Simulation summary

[r2SCAN] GaPaZn (P63/mmc), (21-30) facet: work function φ = 3.99 eV
[r2SCAN] Ge4MnRh (I4/mcm), (001) facet: γ_surf = 0.83 J m-2
[r²SCAN+DMFT at 600 K with a fixed double counting, paramagnetic, with an assumed rate for phonons] Mn3Sn2 (Pnma): DMFT-calculated dc resistivity in the PM phase at 600 K = 237 micro-ohm cm, paramagnetic DMFT Seebeck coefficient at 600 K = 4 μV K⁻¹
[r2SCAN] Ga2ZnZr (P4/mmm): r2SCAN λ⟨ω²⟩ with spin-orbit correction where applied = 97 meV², ω_log = 18.3 meV
[r2SCAN] NiRuZr2 (Fm-3m): largest site-resolved magnetic moment = 0.50 μB, magnetic polarization J = 0.00 T, absolute spin polarisation at the Fermi level = 0.00 %, energy advantage of parallel spin alignment over the best alternative arrangement = -13 meV per magnetic atom
[r2SCAN] CaCd2Cu (Cmcm): net magnetic moment μ = 0.00 μB/atom
[a calculation of effective masses (r²SCAN on HSE06+D3's structure, without spin-orbit coupling)] AlSe (R-3m): separation ΔE between the top valence band and the next lower band at the hole band edge = 1.61 eV
[r2SCAN] Er5P4S (I4/m): bulk resistivity at room temperature = 15.4 micro-ohm cm
[r2SCAN] C5Ti6 (C2/m), (131) facet: γ_surf = 1.99 J m-2
[r2SCAN] Nb4O15Sr5 (P-3c1): V/N = 13.3 Å3/atom [expt.: volume 13.30 Å³/atom (293 K, diffraction)]
[r²SCAN+rVV10] La4O2Si (R-3m), (11-20) facet: work function φ = 2.64 eV
[r2SCAN] Ge2LiO6Sc (Pbca): incompressibility = 90 GPa [expt.: Ge2LiO6Sc (P21/c): bulk modulus 85.6 GPa (single crystal, single-crystal X-ray diffraction in a diamond-anvil cell)]
[HSE06] BaO2Zn (P3121): calculated lowest direct bandgap = 3.96 eV, calculated band gap including spin-orbit coupling = 3.93 eV
[r2SCAN] C3Ga2Ti5 (R-3m): net magnetic moment μ = 0.00 μB/atom
[r2SCAN] ordered Cd0.75Zn0.25O (Pmn21): ρ = 6.45 g/cm3, ΔE vs. competing phases = 62 meV per atom, atomization energy per atom = 3.30 eV/atom
[Boltzmann equation in the hybrid HSE06] GeO6SrTe (P312), temperature: 300: average lattice thermal conductivity at 300 K from the Boltzmann transport equation (HSE06) = 10.15 W/(m·K), smallest principal value of the HSE06 BTE lattice thermal conductivity tensor at 300 K = 5.50 W/(m·K), κL anisotropy (max/min) at 300 K from the HSE06 phonon BTE = 2.27, mean relative phonon linewidth at 300 K (BTE, HSE06) = 1.04 %, off-diagonal fraction κOD/κL at 300 K from phonon Boltzmann transport at the HSE06 level = 1.98 %
[r2SCAN] B2 CdDy, (100) facet: γ_surf = 1.25 J m-2
[Boltzmann equation in r²SCAN] CeHf7O16 (P1): fraction of the phonon thermal conductivity carried by interband tunneling at 300 K (r2SCAN BTE) = 10.89 %, max-to-min anisotropy ratio of the phonon thermal conductivity at 300 K from r²SCAN BTE calculations = 1.20, κ_lat along the lowest-conductivity axis (T = 300 K, BTE, r²SCAN) = 5.37 W/(m·K), average phonon broadening relative to mode frequency at 300 K from the BTE with the r2SCAN functional = 2.06 %, κl,avg at T = 300 K (r²SCAN) = 5.9 W/(m·K)
[r²SCAN+U with the gap of HSE06, with independent particles] BiMn2O6P (Pnma): Im(ñ) of the film at 365 nm = 0.00, film n at 365 nm = 2.04
[G0W0 from HSE06 (with r²SCAN's spin-orbit coupling added)] GaSb, start: HSE06: smallest direct quasiparticle gap from G0W0 on top of HSE06, including SOC = 0.72 eV, minimum direct gap minus fundamental gap (G0W0 on HSE06, with spin-orbit coupling) = 0.00 eV
[HSEsol] O6PbTi2 (C2/m): formation energy per atom = -2.45 eV/atom
[r²SCAN+U] Ag2BaMnO8V2 (P-3): V/N = 13.9 Å3/atom [expt.: volume 13.95 Å³/atom (diffraction)]
[r2SCAN] CuTe2Tm (P3m1), (11-20) facet: γ_surf = 0.54 J m-2
[rev-vdW-DF2] SSb2Se2 (R-3m) (remark: without spin-orbit coupling): calculated band gap Eg = 0.00 eV [expt.: SSb2Se2 (alloy, Pnma): band gap 1.25 eV (nanostructure, optical absorption)]
[G0W0 with spin-orbit coupling] O8SiSn6 (P63mc): calculated band gap Eg = 3.19 eV
[r2SCAN] Al4NiY (Cmcm): shear modulus μ = 67 GPa, modulus of elasticity in tension = 164 GPa
[PBEsol] Be4IrV (F-43m): V/N = 9.3 Å3/atom
[r2SCAN] Bi2O12S3 (C2/c): calculated band gap Eg = 5.03 eV
[Boltzmann equation in PET-MAD, on a structure that the potential relaxed and DFT didn't] Ga2O4Zn (Fd-3m), temperature: 300, grain: 20: orientationally averaged lattice thermal conductivity κ_lat with grain-boundary scattering (d = 20 nm, T = 300 K, ML potential, BTE) = 5.15 W/(m·K)
[PBE0] F6MgTi (Fm-3m): calculated band gap Eg = 7.74 eV
[r²SCAN+rVV10] Cu2GeS2Te2Zn (C2): V/N = 22.2 Å3/atom
[r²SCAN+rVV10] F6SbTl (R-3), (11-20) facet: E_vac − E_VBM = 8.93 eV